When argentic fluoride (AgF2) [Cmce, orthorhombic] is calculated with LDA (remark: doubtful: a missing or small moment may come from starting with too little spin, or none), the calculated band gap is 0.00 eV. Experimentally, AgF2 (alpha-AgF2, Pbca) has a band gap of 2.2 eV (ceramic, spectroscopic ellipsometry). We ran HSE06 on CsRbAg6Te4 [C2/m] and found that its calculated band gap is 2.73 eV. When TiIr4Al3 [P4/mmm] is calculated with PBEsol, the calculated band gap is 0.00 eV. We ran BLYP on CsKTeF6 [P312, trigonal] (applied [0001]–[11-20] shear of +2.4%) and found that its calculated band gap is 4.25 eV. When Li2MnSnSe4 [I-4, tetragonal] (+1.5% (110) biaxial strain) is calculated with PBEsol, the calculated band gap is 1.00 eV. Measurements on unstrained Li2MnSnSe4 (orthorhombic) find a band gap of 2.03 eV. We ran r2SCAN on Zn2Al2N2SO [Pm, monoclinic] (same cell size and shape as Zn2Ga2N2SO) and found that its calculated band gap is 1.32 eV. When elemental chlorine (Cl) [Cmce, orthorhombic] (under 6 GPa pressure) is calculated with HSE06+D3, the calculated band gap is 4.09 eV. We ran B3LYP on tritin tetraoxide (Sn3O4) [P21/c, monoclinic] (uniaxial strain ε = +1.5% along [001]) and found that its calculated band gap is 3.03 eV. In the lab, Sn3O4 (P21/c) shows a band gap of 2.46 eV (powder, nanostructure, UV-vis diffuse reflectance). When YHfSb [P4/nmm, tetragonal] is calculated with HSE06, the calculated band gap is 0.00 eV. When Ta2O5 [C2/m] is calculated with HSE06, the calculated band gap is 4.73 eV. In experiments on Ta2O5 (phase not stated), the band gap is 4.2 eV (300 K). We ran r2SCAN+rVV10 on MoRu6Co3 [P3m1, trigonal] and found that its calculated band gap is 0.00 eV. When Ta2W2Co [I4/mmm] is calculated with HSE06 (remark: not the ground state), the calculated band gap is 0.00 eV. We ran PBE0 on AZTS (Ag2ZnSnS4) [Ama2, orthorhombic] and found that its calculated band gap is 1.83 eV. When Hf2In2C [R-3m] (+3% biaxial strain in the (0001) plane) is calculated with HSE12s, the calculated band gap is 0.00 eV. We ran GW (G0W0@PBEsol) on AuSbS2 [Pnma, orthorhombic] (under 3 GPa pressure) and found that its calculated band gap is 1.22 eV. When Rb3SbBr6 [Fm-3m, cubic] (under 6 GPa pressure) is calculated with PBEsol, the calculated band gap is 2.54 eV. When CuGa2PS2 [I-4m2, tetragonal] (uniaxial strain ε = +3% along [001]) is calculated with HSE06, the calculated band gap is 1.63 eV. We ran HSE06 on GeSn3S7Se [R3m] and found that its calculated band gap is 1.45 eV. When C12H8Br2AuN4 [P-1, triclinic] (under 7.5 GPa pressure) is calculated with rVV10, the calculated band gap is 0.00 eV. When CaC2-type yttrium dicarbide (uniaxial strain ε = -2% along [110]) is calculated with HSE06, the calculated band gap is 0.00 eV. As measured, unstrained YC2 (CaC2 type (C11a), body-centred tetragonal, I4/mmm) has a band gap of 0 eV (a metal, no gap). When Cu4Si2SeSTe4 [Cm, monoclinic] is calculated with HSE06, the calculated band gap is 0.00 eV. We ran PBEsol on Li3CeSb2 [P-3m1, trigonal] (applied [11-20]–[1-100] shear of +2.4%) and found that its calculated band gap is 0.00 eV. We ran B3PW91 on CuHSe [Ama2, orthorhombic] and found that its calculated band gap is 1.87 eV. We ran M08-HX on TiGeO4 [I-4m2, tetragonal] and found that its calculated band gap is 7.69 eV. We ran PBEsol+D3(BJ) on Na3TeF [Pm-3m, cubic] (+0.5% (001) biaxial strain) and found that its calculated band gap is 2.43 eV. When AlGaNb2O8 [Cm, monoclinic] is calculated with HSE12s, the calculated band gap is 5.26 eV. When Ga3Al2P4As [R3m, rhombohedral] is calculated with PBEsol, the calculated band gap is 1.09 eV. We ran HSE06 on PbCd4S5 [R3m, rhombohedral] and found that its calculated band gap is 2.14 eV. When MnFe [P-6m2, hexagonal] (P-6m2 configuration, 56% heteroatomic pairs) is calculated with rev-vdW-DF2, the calculated band gap is 0.00 eV. We ran HSE06 on Mg3HfTi2Ag6 [Cmmm, orthorhombic] (same cell size and shape as Mg3HfTi2Pd6) and found that its calculated band gap is 0.00 eV. When Cd2MgSSe2 [P-3m1] is calculated with HSE06, the calculated band gap is 1.28 eV. We ran HSE06 on MnIr3 [Cmcm, orthorhombic] and found that its calculated band gap is 0.00 eV.